Simulation summary

| Compound | Symmetry | lab value | Method | Result |
|---|---|---|---|---|
| Cd3HgS4 | No. 115 | - | PBEsol | volume per atom 25.0 Å³/atom |
| A15 Nb3Ga | - | - | r2SCAN+SOC | DOS near E_F (about ±0.2 eV) 1.365 states/eV per atom |
| scheelite-type SrMoO4 | I41/a | C44 34.99 GPa (single crystal), Poisson's ratio 0.301 (Hill average from single-crystal elastic constants, ultrasonic pulse), longitudinal speed of sound 5.079 km/s (Hill average from single-crystal elastic constants, ultrasonic pulse), transverse speed of sound 2.712 km/s (Hill average from single-crystal elastic constants, ultrasonic pulse), Debye temperature 373 K (calorimetric, relaxation calorimetry) | PET-OMAD-S (machine-learned potential) | C44 32.93 GPa; isotropic Poisson ratio (VRH) 0.298; speed of sound (longitudinal, polycrystalline) 4.853 km/s; shear sound speed (polycrystalline) 2.603 km/s; Θ_D (elastic) 356.1 K |
| ScAlGaN3 | P3m1 | - | PBEsol | C13 94.13 GPa; C33 504.5 GPa; C44 119.8 GPa; isotropic Poisson ratio (VRH) 0.243; speed of sound (longitudinal, polycrystalline) 8.965 km/s; shear sound speed (polycrystalline) 5.227 km/s |
| LiGa2Ge | Fm-3m | - | PBEsol | formation energy from the elements -0.04 eV per atom |
| AlB2-type titanium diboride | - | a = 3.02, c = 3.21 Å (C32), density 4.48 g/cm³ (bulk ceramic) | PBEsol | lattice constant a 3.017 Å; lattice parameter c 3.185 Å; D_calc 4.595 g/cm3; mean nearest-neighbour (NN) spacing 1.948 Å; shortest center-to-vertex distance in the Ti coordination polyhedron 2.360 Å; longest Ti–X distance (X = first-shell neighbor) 2.360 Å |
| α-tantalum hemicarbide | No. 164 | - | PBEsol | DOS near E_F (about ±0.2 eV) 0.232 states/eV per atom; mean magnitude of the group velocity on the Fermi surface 4.414 10⁵ m/s; free-carrier plasma energy averaged over all directions 3.588 eV; ω_p (basal plane) 3.457 eV; bare c-axis plasma frequency ω_p,c 3.838 eV; orientation-averaged ρλ product 22.69 10⁻¹⁶ Ω m² |
| VAlB | No. 63 | - | PBEsol | DOS near E_F (about ±0.2 eV) 0.620 states/eV per atom; Voigt–Reuss–Hill shear modulus 141.0 GPa; Hill-averaged Young's modulus 336.2 GPa; isotropic Poisson ratio (VRH) 0.192; speed of sound (longitudinal, polycrystalline) 9.008 km/s; shear sound speed (polycrystalline) 5.561 km/s |